{"compound": "monoclinic Cu1 F11 Mn1 Zr2", "space_group": "C2/m, no. 12", "method": "PBE+U", "magnetic moment [μB per atom]": 0.33}
{"compound": "CsSi", "space_group": "I41/acd", "system": "+0.75% biaxial strain in the (100) plane", "method": "GGA-PBEsol", "volume [Å³ per atom]": 36.0, "lab value": "unstrained CsSi (P-43n): volume 38.53 Å³/atom (293 K, diffraction)"}
{"compound": "hexagonal C2 In1 Ta1", "space_group": "P63mc, no. 186", "method": "GGA-PBEsol", "remark": "doubtful", "static dielectric constant": 20.9}
{"compound": "rhombohedral Ge1 Se2 Sn1", "space_group": "R3m, no. 160", "method": "HSE06@PBE", "remark": "doubtful: the step to a band edge, which was taken from another method's bands, may not hold here", "calculated band gap [eV]": 0.31}